Calculated properties

- Zr2TiNb3N6 in P3m1: PBEsol electronic DOS in a window of about ±0.4 eV centered on the Fermi energy 0.355 states/eV per atom
- triclinic Mo$_3$S$_3$Se$_2$Te in P1, triclinic, V$_{\mathrm{S}}^{0}$ defect (site 2 of 3), 36-atom cell, from the pure elements: r²SCAN+D3(BJ) defect formation enthalpy ΔH$_f$ 3.32 eV
- SrLa2P2N6 in P-1, neutral P vacancy, 33-atom cell, from the pure elements: PET-OMat-S+D3(BJ) (machine-learned potential) defect formation enthalpy ΔH$_f$ 4.99 eV
- rhombohedral potassium sodium mercury bromide KNaHg$_2$Br$_6$ in R$\bar{3}$, rhombohedral: PBEsol Voigt–Reuss–Hill shear modulus 4.77 GPa, Young's modulus E in the Hill approximation 12.55 GPa, second-order elastic constant C$_{11}$ 23.17 GPa, second-order elastic constant C$_{12}$ 11.78 GPa, second-order elastic constant C$_{13}$ 5.31 GPa
- TaCo in P63/mmc, (10-10) surface, 12.9 Å film: HSE06 (remark: doubtful: it includes the strain energy of another functional's geometry) surface energy γ 3.04 J/m²
- 14H polytype of PbI$_2$, isolated sheet, 4 layers: r²SCAN+rVV10+SOC calculated E$_g$ (direct) 1.798 eV [measured: PbI2 (R-3m): band gap 2.8 eV (film, 2 layers, scanning tunnelling spectroscopy)]
- monoclinic Ir$_2$In$_5$ intermetallic in C2/c, monoclinic, (001)-oriented surface, 3.8 Å film: HSE06 work function Φ 3.96 eV
- tetragonal lanthanum antimonide LaSb in P4/mmm, tetragonal: HSE06 (remark: doubtful: it includes the strain energy of another functional's geometry) formation energy -1.22 eV/atom [measured: LaSb (Fm-3m): formation enthalpy -261.1 kJ/mol, or -1.353 eV/atom (300 K, direct-reaction isoperibol calorimetry)]
- monoclinic Zr$_2$RhNi$_6$ intermetallic in C2/m, monoclinic, (001)-oriented surface, 12.0 Å film: r2SCAN mean nearest-neighbor separation 2.452 Å, film thickness (nucleus to nucleus) 10.11 Å, smallest interatomic separation 2.321 Å
- tetragonal copper cadmium indium oxide CuCd$_6$InO$_8$ in P$\bar{4}$2m, tetragonal, V$_{\mathrm{Cd}}^{0}$ defect (site 3 of 3), 32-atom cell, from the pure elements: r2SCAN defect formation enthalpy ΔH$_f$ 2.55 eV
- Ti2Ni3Cu3 in R32, (10-10) surface, 9.8 Å film: LDA work function Φ 4.32 eV
- hexagonal niobium sulfide Nb$_3$S$_4$ in P6$_3$/m, hexagonal, P$_{\mathrm{S}}$ defect (6-fold site), 1 in 16: r²SCAN+D3(BJ)-ATM electronic DOS in a window of about ±0.4 eV centered on the Fermi energy 0.377 states/eV per atom
- (100) tetragonal indium aluminum antimonide InAl$_4$Sb$_5$ surface in I$\bar{4}$, tetragonal, 9.8 Å film: HSE06 valence band maximum below the vacuum level 4.94 eV
- Co3Si in Pm-3m, (311) surface, 10.4 Å film: r2SCAN work function Φ 4.62 eV
- monoclinic Ti$_8$C$_2$N$_3$ in C2/m, monoclinic, V$_{\mathrm{N}}^{0}$ defect (site 2 of 2), 26-atom cell: r2SCAN electronic DOS in a window of about ±0.4 eV centered on the Fermi energy 0.582 states/eV per atom
- triclinic Ca$_3$Bi$_3$As$_2$PSeS$_2$ in P1, triclinic: MACE-MPA-0 (machine-learned potential) volume 26.5 Å³/atom
- trigonal ZrNi$_3$Zn$_2$ intermetallic in P$\bar{3}$m1, trigonal, (10$\bar{1}$0)-oriented surface, 3.6 Å film: HSE06 work function Φ 3.32 eV
- hexagonal BaMgCu$_2$ intermetallic in P6$_3$/mmc, hexagonal: HSE06 electronic DOS in a window of about ±0.4 eV centered on the Fermi energy 0.447 states/eV per atom
- triclinic Cu$_2$ZnSiS$_2$Se$_2$ in P1, triclinic: r2SCAN cell parameter a 5.362 Å, b lattice parameter 5.372 Å, cell parameter along the c axis 6.574 Å, ρ$_{calc}$ 4.730 g/cm3, mean nearest-neighbor separation 2.247 Å, mean Zn–neighbor distance (4 nearest neighbors) 2.418 Å
- orthorhombic calcium manganese tungsten nitride Ca$_2$MnWN$_4$ in Pmn2$_1$, orthorhombic, Mn$_{\mathrm{Ca}}^{0}$ defect, 32-atom cell: r²SCAN+rVV10 M$_{tot}$ per cell 5 μB, largest local magnetic moment (spin contribution) 4.146 μB
- lanthanum yttrium oxide LaYO$_2$, (11$\bar{2}$0)-oriented film, about 13 Å thick (on the ordered crystal's own axes), with Lu for the outermost La: HSE12+SOC calculated E$_g$ 0.00 eV
- Co6Pt2Ni in C2/m: PBEsol+DMFT calculated E$_g$ 0.00 eV
- rhombohedral Ru$_3$Ir$_3$Co intermetallic in R3m, rhombohedral: PBEsol+DMFT calculated E$_g$ 0.00 eV
- tetragonal Ti$_{12}$CuNi$_3$ intermetallic in I4/mmm, tetragonal: PBEsol K$_0$ 137 GPa